PET-OMAD-S (machine-learned potential) gives trigonal CGe2 in P-3m1 a volume of 15 Å³/atom. PBEsol predicts that cubic ordered Ba0.5Sr0.5ZrO3 in Fm-3m has a shear modulus (Hill average) of 96.43 GPa, a Young's modulus (Hill average) of 241.8 GPa, an elastic constant C11 of 332.8 GPa, an elastic constant C12 of 79.43 GPa and an elastic constant C44 of 80.25 GPa. Experimentally, CdSe (P63mc) has a volume of 28.05 Å³/atom (diffraction). PBE+D3(BJ) predicts that cubic CdSe in F-43m has a volume of 29 Å³/atom. Measurements on unstrained ZrFe6Ge6 (P6/mmm) find an ordered moment of 1.96 μB (for Fe, 2 K, powder neutron diffraction). LDA predicts that ZrFe6Ge6 in P6/mmm (+2.4% biaxial strain in the (11-20) plane) has a density of states within about 0.4 eV of the Fermi level of 0.933 states/eV per atom, a spin polarisation near the Fermi level of -24.71 % and a largest spin moment on one atom of 1.965 μB. vdW-DF-C09 predicts that tetragonal MgS3Ti in P4mm has a formation energy of -1.2 eV/atom. HSE06 gives a sheet of Bi4O3Te3 an ionization energy of 5.6 eV. PBE+U predicts that SmGdLu2S6 in P21/m has a lattice constant a of 10.98 Å, a lattice constant b of 3.933 Å, a lattice constant c of 11.25 Å and a β of the conventional cell of 108.6 °. PBEsol predicts that Sc2ZnO4 in R3m has a hole mass (harmonic mean over directions) of 1.022 m_e. r2SCAN gives monoclinic ordered Zn0.75Cd0.25S0.5Se0.25Te0.25 in Cm a calculated smallest direct gap of 0.916 eV. PET-OMat-S (machine-learned potential) gives monoclinic ordered W0.125Mo0.875 in P2/m a volume of 16 Å³/atom. optB88-vdW gives HfSnSe4 in P-3m1 (+1.6% biaxial strain in the (0001) plane) a calculated band gap of 0.3 eV. CHGNet 0.3.0 (machine-learned potential) gives trigonal MoO9TeW in P3m1 (+4.5% shear strain between [0001] and [1-100]) an energy relative to the unstrained cell of 16.27 meV/atom and a shear stress of 7.401 GPa. PBE gives trigonal ordered Ga0.5Al0.5N in P3m1 (-0.5% biaxial strain in the (0001) plane) a calculated smallest direct gap of 2.725 eV. PBE gives tetragonal InN3Sc2 in I4/mmm (-0.75% uniaxial strain along [001]) a lowest optical phonon at the zone centre (negative if imaginary) of 130.3 cm⁻¹. PBE gives hexagonal ordered Si0.5Ge0.5 in P63/mmc (remark: doubtful: it includes the strain energy of another functional's geometry) a formation energy of 0.4 eV/atom. r2SCAN predicts that monoclinic C2N3Nb5 in C2/m has a volume of 11 Å³/atom. LAK gives trigonal CMo2N3Ru2 in P3m1 (remark: doubtful: it includes the strain energy of another functional's geometry) a formation energy of 0.2 eV/atom. PBE gives hexagonal AlGeIn in P63/mmc (at 6 GPa) (remark: doubtful) a density of states within about 0.2 eV of the Fermi level of 0.424 states/eV per atom. PBE gives tetragonal KO2STa in P4/mmm (at 5 GPa) a lattice constant a of 4.002 Å, a lattice constant c of 4.874 Å, a density of 6.045 g/cm³, a mean distance to the nearest neighbour of 2.254 Å, a shortest distance from Ta to its first shell of neighbours of 2.001 Å and a longest distance from Ta to its first shell of neighbours of 2.001 Å. In the lab, GeS (Pnma) shows a volume of 20.54 Å³/atom (diffraction). PBEsol predicts that rock-salt GeS in Fm-3m has a volume of 19 Å³/atom. LDA predicts that Ge2V2Te5 in P-3m1 has a density of states within about 0.2 eV of the Fermi level of 0.915 states/eV per atom, a spin polarisation near the Fermi level of 95.69 % and a largest spin moment on one atom of 2.012 μB. Experimentally, P2Zn3 (P42/nmc) has a = 8.09, c = 11.45 Å (tetragonal) and a density of 4.55 g/cm³ (tetragonal, 286 K). PBE predicts that α-P2Zn3 in P42/nmc has a lattice constant a of 8.121 Å, a lattice constant c of 11.43 Å, a density of 4.547 g/cm³ and a mean distance to the nearest neighbour of 2.365 Å. vdW-DF-cx predicts that Bi2O2Te in I4/mmm has a density of states within about 0.2 eV of the Fermi level of 0.051 states/eV per atom. MACE-MPA-0 (machine-learned potential) gives ZrCo6Ge3Si3 in P-6m2 (+0.8% uniaxial strain along [1-100]) an energy relative to the unstrained cell of 0.617 meV/atom and a uniaxial stress, positive in tension of 1.925 GPa.